{"formula": "Ta2Se", "sg": "C2/m", "xc": "r2SCAN", "energy of formation [eV/atom]": -0.48}
{"formula": "Sc4CoNi2", "sg": "I4/mmm", "xc": "r2SCAN", "energy of formation [eV/atom]": -0.35}
{"formula": "AlZr3N4", "sg": "Pm-3m", "xc": "r2SCAN+rVV10", "energy of formation [eV/atom]": -1.64}
{"formula": "molybdenum disulphide", "sg": "P63/mmc", "xc": "r2SCAN", "energy of formation [eV/atom]": -0.98, "experiment": "formation enthalpy = -64.96 kcal/mol"}
{"formula": "Y5Ni2", "sg": "C2/c", "xc": "PBEsol", "energy of formation [eV/atom]": -0.26}
{"formula": "ordered Ge0.5Si0.5S2", "sg": "I-4", "xc": "r2SCAN", "energy of formation [eV/atom]": -0.57}
{"formula": "As2Te2S", "sg": "R-3m", "xc": "r2SCAN", "energy of formation [eV/atom]": -0.01}
{"formula": "ordered Fe3Sn0.5Si0.5", "sg": "P4/mmm", "xc": "r2SCAN", "energy of formation [eV/atom]": -0.03}
{"formula": "Pt15B16As", "sg": "Cm", "case": "NSP calculation", "xc": "r2SCAN", "energy of formation [eV/atom]": -0.13}
{"formula": "LaSbSe", "sg": "Pnma", "xc": "r2SCAN", "energy of formation [eV/atom]": -1.75}
{"formula": "KTl(CN)4", "sg": "I41/a", "xc": "r2SCAN+rVV10", "energy of formation [eV/atom]": 0.34}
{"formula": "marcasite-type RuTe2", "sg": "Pnnm", "case": "no spin", "xc": "r2SCAN+rVV10", "energy of formation [eV/atom]": -0.41, "experiment": "RuTe2 (Pa-3): formation enthalpy = -121.1 kJ/mol (powder, 298.15 K, Knudsen effusion mass spectrometry at 860-1030 K)"}
{"formula": "NiMnP2O7", "sg": "C2", "xc": "HSE06", "energy of formation [eV/atom]": -2.20}
{"formula": "Cu2ZnSiSe3S", "sg": "Cm", "xc": "HSE06", "energy of formation [eV/atom]": -0.58}
{"formula": "MgHfBi", "sg": "I4/mmm", "xc": "r2SCAN", "energy of formation [eV/atom]": -0.28}
{"formula": "Cd(SH)Cl", "sg": "P63mc", "xc": "r2SCAN+rVV10", "energy of formation [eV/atom]": -0.77}
{"formula": "CaPtCuZn4", "sg": "Cmmm", "xc": "r2SCAN", "energy of formation [eV/atom]": -0.43}
{"formula": "Y2Ru2Si", "sg": "C2/c", "xc": "r2SCAN", "energy of formation [eV/atom]": -0.62}
{"formula": "ZnIn2PbP4", "sg": "I-42m", "xc": "r2SCAN", "energy of formation [eV/atom]": -0.22}
{"formula": "Pr2N", "sg": "R-3m", "xc": "r2SCAN", "energy of formation [eV/atom]": -0.97}
{"formula": "KCo(C2H8N2)(CO3)2·H2O", "sg": "P2/c", "xc": "r2SCAN+U+rVV10", "energy of formation [eV/atom]": -0.90}
{"formula": "ordered Mg0.5Zn0.5Se", "sg": "I-42d", "xc": "r2SCAN", "energy of formation [eV/atom]": -1.15}
{"formula": "ordered Mg0.125Cd0.875O", "sg": "Fm-3m", "xc": "HSE06", "energy of formation [eV/atom]": -1.22}
{"formula": "Ag8Cd4TiSi3S16", "sg": "I-4m2", "xc": "r2SCANh", "energy of formation [eV/atom]": -0.65}
{"formula": "β-Ta", "sg": "P42/mnm", "xc": "r2SCAN", "energy of formation [eV/atom]": -0.01}
{"formula": "V3Mn4Al", "sg": "Im-3m", "xc": "r2SCAN", "energy of formation [eV/atom]": -0.30}
{"formula": "Y6ZnBi2", "sg": "P-62m", "xc": "r2SCAN", "energy of formation [eV/atom]": -0.63}
{"formula": "KSn2Se4", "sg": "Cm", "xc": "r2SCAN", "energy of formation [eV/atom]": -0.71}
{"formula": "BaMg3Cd12Te16", "sg": "I-43m", "xc": "HSEsol", "energy of formation [eV/atom]": -0.68}
{"formula": "Li2CuAl", "sg": "F-43m", "xc": "r2SCAN", "energy of formation [eV/atom]": -0.17}
{"formula": "inverse Heusler Mn2RuSi", "sg": "F-43m", "xc": "r2SCAN", "energy of formation [eV/atom]": -0.37}
{"formula": "ScGaO3", "sg": "C2/m", "xc": "r2SCAN", "energy of formation [eV/atom]": -2.97}